| Compound | Symmetry | System | Functional | Remark | Result | measured |
|---|---|---|---|---|---|---|
| CaRhNiSi2 | I-4m2, #119 | - | MS-B86bl | doubtful: it includes the strain energy of another functional's geometry | heat of formation -0.7 eV per atom | - |
| Ti2NiPtAl10 | I4/mmm, #139 | - | r²SCAN+rVV10 | - | DOS near E_F (about ±0.4 eV) 0.445 states/eV per atom; ΔH_mix relative to TiNiAl5 (P4/mmm) and TiPtAl5 (P4/mmm) 1.716 meV/atom | - |
| Sr2In2O5 | C2/m | (100) surface, 9.6 Å film | HSEsol | - | computed energy gap 2.5 eV | - |
| CaHfIr | P4/nmm | (100) surface, 11.2 Å film | TM | doubtful: it includes the strain energy of another functional's geometry | surface formation energy 1.5 J/m² | - |
| MgCdTe2 | R3m | (11-20) surface, 4.6 Å film | mBEEF | - | EA 3.3 eV | - |
| BeCdHgS3 | P3m1, #156 | (11-20) face, 3.9-Å-thick slab | HSE06 | - | EA 3.5 eV | - |
| KH8N3 | C222_1, #20 | C_N (3-fold site), 1 in every 18 substituted | PBEsol | - | net spin magnetisation per cell 1 μB; maximum site-projected spin moment 0.206 μB | - |
| CsNiC2N2Br | I4/mmm | neutral N vacancy, 28-atom cell | r2SCAN | - | net spin magnetisation per cell 5 μB; maximum site-projected spin moment 1.628 μB | - |
| Rh7Ni2 | P-31m, #162 | Pt_Ni, 1 in every 6 substituted | r2SCAN | doubtful | net spin magnetisation per cell 12.19 μB | - |
| TiRh2Al3 | - | (110) film, around 8 Å in thickness, indices relative to the ordered structure's axes | HSE06 | - | work function Φ 4.4 eV | - |
| double perovskite Sr2AlTaO6 | Fm-3m, #225 | Sc_Ta, 1 in every 4 substituted | r2SCAN | - | substitution energy E_sub 4.2 eV | - |
| ZrFeCo2 | C2/m, #12 | Co_Fe^{0} (site 1 of 2), 36-atom supercell | PBEsol | doubtful: it relaxed to a cell whose proportions differ from the given one's by over 8% | DOS near E_F (about ±0.4 eV) 1.231 states/eV per atom; spin polarization near E_F -21.15 %; net spin magnetisation per cell 23.31 μB; maximum site-projected spin moment 1.940 μB | - |
| ordered In0.25Al0.75P0.25As0.75 | Pmm2, #25 | As_P^{0}, 32-atom supercell | HSE06 | - | mean radial displacement of the defect's first coordination shell (positive outward) 0.059 angstrom; maximum atomic displacement in the host lattice 0.062 angstrom | - |
| InGa3Se4 | Pm-3m | - | PBEsol | - | heat of formation -0.4 eV per atom | - |
| IrAlF6 | R-3, #148 | Rh_Ir, 1 in every 4 substituted | HSE06 | - | computed maximum gap around the Fermi energy 3.485 eV; computed HOMO-LUMO energy gap ΔE_HL 3.485 eV | - |
| MgAgAs-type ErPdSb | - | Co_Pd, 1 in every 8 substituted | PBEsol | - | unit-cell parameter a 6.483 angstrom; average distance from the impurity site to the 8 nearest atoms 2.742 angstrom; volumetric strain based on volume per atom -1.317 % | - |
| Cr3Si-type Nb3Si | - | As_Si, 1 in every 8 substituted | r2SCAN | - | DOS near E_F (about ±0.4 eV) 0.992 states/eV per atom | - |
| SrLa2CuAg5 | Amm2, #38 | - | PET-OMAD-S (machine-learned potential) | doubtful: it relaxed to a cell whose proportions differ from the given one's by over 8% | atomic volume 23 Å^3/atom | - |
| VSn3SSe7 | Pm, #6 | - | r²SCAN+D3(BJ) | - | maximum site-projected spin moment 1.262 μB | - |
| ZrSn2S3Se3 | P3m1, #156 | P_S (site 3 of 3), 1 in every 12 substituted | DD-RSH-CAM | doubtful | computed maximum gap around the Fermi energy 0.451 eV | - |
| Cs2NbSeCl5 | I4mm, #107 | - | PBEsol | - | heat of formation -1.6 eV per atom | - |
| Cs2K3NaI6 | Cm, #8 | - | PBEsol | - | heat of formation -1.6 eV per atom | - |
| Nb10Ga3Sn3 | P1, #1 | - | r²SCAN-L | - | DOS near E_F (about ±0.4 eV) 0.635 states/eV per atom | - |
| SbTeI | C2/m | Br substituting for Te, 1 in 12 | rVV10 | doubtful | substitution energy E_sub -0.3 eV | - |
| ordered CaCu2Si0.5Ge0.5 | P-3m1, #164 | - | HSE06 | - | computed energy gap 0.0 eV | - |
| TlCoBiCl6 | P312, #149 | - | HSE06 | - | atomic volume 32 Å^3/atom | - |
| ordered In0.4Al0.6P0.6As0.4 | Cm, #8 | (010) face, 4.0-Å-thick slab | HSE06 | - | EA 3.4 eV | - |
| Fe3Ge | Pm-3m | - | PET-OMat-S (machine-learned potential) | - | atomic volume 12 Å^3/atom | Fe3Ge (P63/mmc): volume = 12.21 Å³/atom (diffraction) |
| Ca5Ag | P4/mmm, #123 | (110) face, 10.7-Å-thick slab | PBEsol | - | surface formation energy 0.6 J/m² | - |
| C15 TaCo2 | Fd-3m | Ir substituting for Co, 1 in 16 | r2SCAN | - | unit-cell parameter a 6.793 angstrom; average distance from the impurity site to the 6 nearest atoms 2.470 angstrom; volumetric strain based on volume per atom 1.719 % | - |
| YV2Pd9 | P4/mmm, #123 | Au_Pd (site 2 of 4), 1 in every 18 substituted | r2SCAN | - | unit-cell parameter a 3.951 angstrom; lattice constant c 11.94 angstrom; average distance from the impurity site to the 12 nearest atoms 2.797 angstrom; volumetric strain based on volume per atom 0.779 % | - |
| NbW | Amm2, #38 | (010) face, 11.2-Å-thick slab | HSE12s | - | computed energy gap 0.0 eV | - |